First-principles data

r2SCAN meta-GGA run on Fe₆Co₅Ni (No. 65), under biaxial strain of +1% in the (001) plane finished: volume = 11.5 Å³/atom
DFT (PBEsol) run on TiSn₃Te₈ (No. 166) finished: energy of formation = -0.22 eV/atom
MS2 run on Cs₂Zn₃GeAs₄ (No. 21), in the Rb₂Zn₃GeAs₄ lattice finished: density of states within about 0.2 eV of the Fermi level = 0.098 states/eV per atom
DFT (PBE) run on FeB-type TiSi (Pnma), +3% uniaxial strain along [001] finished: density of states within about 0.2 eV of the Fermi level = 0.349 states/eV per atom, energy relative to the unstrained cell = 10.85 meV/atom, uniaxial stress, positive in tension = 7.477 GPa
DFT (PBE) run on Rb₄GaVF₁₂ (No. 164), uniaxial [0001] strain of +3% finished: calculated smallest direct gap = 1.227 eV
DFT-LDA run on ordered Ti₀.₅Zr₀.₅N (No. 187) finished: density of states within about 0.2 eV of the Fermi level = 0.263 states/eV per atom, mean Fermi velocity = 5.396 10⁵ m/s
AM05 run on GaAlNP (No. 25), under biaxial strain of +1% in the (001) plane (remark: doubtful) finished: density of states within about 0.2 eV of the Fermi level = 0.032 states/eV per atom
r2SCAN meta-GGA run on MoV2 (Fd-3m) finished: density of states within about 0.2 eV of the Fermi level = 0.558 states/eV per atom, shear modulus (Hill average) = 80.96 GPa, Young's modulus (Hill average) = 216.9 GPa, elastic constant C11 = 339.9 GPa, elastic constant C12 = 168.5 GPa, elastic constant C44 = 77.93 GPa
DFT-LDA run on BaSrHf2S6 (P-6m2) (remark: doubtful: it includes the strain energy of another functional's geometry) finished: energy of formation = -1.88 eV/atom
GLLB-SC run on cubic perovskite CsPbBr₃ finished: mean electron mass = 0.25 m_e
PBE+rVV10L run on InGaAlAs₃ (No. 44), +3% equibiaxial strain in (100), other strain components zero finished: calculated band gap = 0.00 eV
r2SCAN meta-GGA run on ordered Hf₀.₇₅Zr₀.₂₅ (No. 25), +2.4% equibiaxial strain in (010), other strain components zero finished: calculated band gap = 0.00 eV
DFT (PBEsol) run on Mg₆N₂PSb (No. 123) finished: bulk modulus = 90 GPa
DFT-LDA run on TaAlN2 (P-3m1) finished: density of states within about 0.2 eV of the Fermi level = 0.225 states/eV per atom, mean Fermi velocity = 5.133 10⁵ m/s
DFT (PBEsol) run on HfCo₄Al₈ (No. 139), under biaxial strain of +1.5% in the (110) plane finished: volume = 13.7 Å³/atom
optB88-vdW run on MoWS₂Te₂ (No. 187) (remark: without LO-TO splitting) finished: top optical phonon = 394 cm-1
r2SCAN meta-GGA run on face-centered cubic Ni finished: density of states within about 0.2 eV of the Fermi level = 1.272 states/eV per atom, mean Fermi velocity = 3.438 10⁵ m/s, spin polarisation near the Fermi level = -77.52 %, shear modulus (Hill average) = 105.6 GPa, Young's modulus (Hill average) = 273.1 GPa, elastic constant C11 = 309.2 GPa; vs expt.: shear modulus 73 GPa, Young's modulus 206 GPa (fcc), C11 247 GPa (fcc)
r2SCAN+D3(BJ) run on SiBr₃ (No. 12) finished: shortest distance from Si to its first shell of neighbours = 2.202 Å, longest distance from Si to its first shell of neighbours = 2.326 Å
rVV10 run on cristobalite-like GeSe₂ (No. 122) finished: calculated smallest direct gap = 1.176 eV; vs expt.: GeSe2 (P21/c): band gap 2.74 eV (at an unstated temperature)
DFT (PBEsol) run on ordered Ge₀.₅Sn₀.₅O (No. 11) finished: density = 5.932 g/cm³, mean distance to the nearest neighbour = 2.035 Å, lattice constant a = 5.690 Å, lattice constant b = 3.947 Å, lattice constant c = 5.822 Å, β of the conventional cell = 107.0 °
DFT (PBEsol) run on VSnS₄, isolated sheet, in the VSnSe₄ lattice (remark: doubtful) finished: net moment = 0.13 μB/atom
PBE0 run on CsRbSc2Se4 (C2/m), -1.5% uniaxial strain along [001] finished: calculated band gap = 2.97 eV
PBE+D3(BJ) run on Ag2H2PCl (Pm) finished: energy of formation = 0.13 eV/atom
SCAN run on Al₃P₂As (No. 156), shear strain of +6.75% between the [11̄00] and [112̄0] directions finished: calculated band gap = 1.14 eV